crystal, space group, case, experiment, theory, remark, result
Al4Ru3, #8, -, -, GGA-PBE, -, density of states within about 0.2 eV of the Fermi level 0.561 states/eV per atom
cubic BZO, #221, using the SrZrO3 cell parameters, "unstrained BaZrO3 (Pm-3m): Poisson's ratio = 0.237 (polycrystal, 96% dense, 298 K), Debye temperature = 544 K (from elastic constants, ultrasonic pulse echo)", GGA-PBEsol, -, Poisson's ratio (Hill average) 0.264; longitudinal speed of sound in a polycrystal 7.205 km/s; transverse speed of sound in a polycrystal 4.080 km/s; elastic Debye temperature 559.2 K
PtNbSe4, #10, -, -, r²SCAN+rVV10, -, density of states within about 0.2 eV of the Fermi level 0.549 states/eV per atom
Al5AgSe8, #216, "(001) biaxial strain, ε = -4.5%", -, MACE-MPA-0+D3(BJ) (machine-learned potential), -, volume 21.0 Å³/atom
TiFe2PbO6, #146, -, -, PBE+U, -, net magnetic moment 0.00 μB/atom
Ruddlesden-Popper barium orthostannate, -, "(110) biaxial strain, ε = -3%", -, GGA-PBEsol, -, lowest optical phonon at the zone centre (negative if imaginary) 83.34 cm⁻¹; mean electronic relative permittivity 4.373; long-wavelength refractive index (mean over directions) 2.091
Ta2S5, C2/m, at 1 GPa, -, GGA-PBEsol, -, volume 24.4 Å³/atom
Mg2PCl, #187, -, -, PBE+D4, -, shear modulus (Hill average) 18.36 GPa; Young's modulus (Hill average) 48.81 GPa
ScTaO4 (scandium tantalate), #115, -, -, GGA-PBE, doubtful, mean electron effective mass 0.69 m_e
BP (boron phosphide), #186, using the BAs cell parameters, "unstrained BP (zinc blende, F-43m): band gap = 2.0 eV", GW (G0W0@LDA), -, computed band gap 2.23 eV
V3Sb2, #166, "(0001) biaxial strain, ε = +2%", -, GGA-PBE, -, "density of states within about 0.2 eV of the Fermi level 0.946 states/eV per atom; energy relative to the unstrained cell 10.73 meV/atom; mean in-plane stress, positive in tension 4.581 GPa"
InGaZnO4, R3m, -1.5% biaxial strain in the (0001) plane, -, GGA-PBE, doubtful, hole mass (harmonic mean over directions) 1.019 m_e
AgPdRb2F6, #139, uniaxially strained by -2% along [001], -, r²SCAN, -, "density of states within about 0.2 eV of the Fermi level 0.322 states/eV per atom; energy relative to the unstrained cell 0.950 meV/atom; uniaxial stress, positive in tension -0.662 GPa"
Ga3In2Sb5, #160, -, -, optB88-vdW, -, density of states within about 0.2 eV of the Fermi level 0.038 states/eV per atom
CoB (cobalt monoboride), #62, uniaxially strained by -2.4% along [100], -, GGA-PBEsol, doubtful, density of states within about 0.2 eV of the Fermi level 0.129 states/eV per atom
WTa2CN2, #6, -, -, GGA-PBE, -, volume 11.4 Å³/atom
Rh (metallic rhodium), -, -, volume = 13.75 Å³/atom (diffraction), GGA-PBEsol, -, volume 13.6 Å³/atom
SnMg2Se6O, -, two-dimensional crystal, -, GGA-PBE, doubtful, ionization energy 6.09 eV
Se (selenium), #152, under an applied pressure of 4.5 GPa, Se (P3121) at ambient pressure: volume = 26.10 Å³/atom (diffraction), LDA, -, volume 21.8 Å³/atom
LiScF4 (lithium scandium tetrafluoride), #166, under an applied pressure of 2.5 GPa, -, GGA-PBE, -, lattice constant a 3.690 Å; lattice constant c 16.86 Å; density 3.204 g/cm³; mean distance to the nearest neighbour 2.104 Å; shortest distance from Sc to its first shell of neighbours 1.984 Å; longest distance from Sc to its first shell of neighbours 2.195 Å
AlGa5P6, #156, "(0001) biaxial strain, ε = -0.5%", -, GFN1-xTB (tight binding), -, volume 22.2 Å³/atom
Sc6GaAlN8, P3m1, -, -, GGA-PBE, doubtful: it includes the strain energy of another functional's geometry, formation energy -1.51 eV/atom
Al4CuPtIr2, #6, "+2% strain along [100], no Poisson relaxation", -, GGA-PBE, -, "density of states within about 0.2 eV of the Fermi level 0.463 states/eV per atom; energy relative to the unstrained cell 4.489 meV/atom; uniaxial stress, positive in tension 4.835 GPa"
Sn3Ge5, #6, +1.5% [100]/[010] shear strain, -, MACE-MPA-0+D3(BJ) (machine-learned potential), -, energy relative to the unstrained cell 0.441 meV/atom; shear stress 0.352 GPa
ZrHfCl6, #149, under an applied pressure of 6 GPa, -, LDA, -, density of states within about 0.2 eV of the Fermi level 0.589 states/eV per atom
Sn2Ge3Si3, #156, under an applied pressure of 8 GPa, -, rev-vdW-DF2, -, computed band gap 0.00 eV
Ca2SbI, P3m1, -, -, PET-OMat-S (machine-learned potential), -, volume 39.6 Å³/atom
InSc2Y3N6, #8, +3% [100]/[010] shear strain, -, RPBE, -, hole mass (harmonic mean over directions) 0.694 m_e
ScBiSTe2, #160, -, -, MACE-MPA-0+D3(BJ) (machine-learned potential), -, lowest optical phonon at the zone centre (negative if imaginary) 41.76 cm⁻¹
C11b molybdenum digermanide, -, -, -, SevenNet-l3i5 (machine-learned potential), -, energy relative to the Pnma structure 7.13 meV/atom
CaCu5-type LaNi5, P6/mmm, at 4 GPa, "LaNi5 (P6/mmm) at ambient pressure: band gap = 0 eV (a metal, no gap)", WC, -, computed band gap 0.00 eV
GeSi2N4, #9, "+1.6% strain along [100], no Poisson relaxation", -, HSE06@PBE, -, computed smallest direct gap 4.699 eV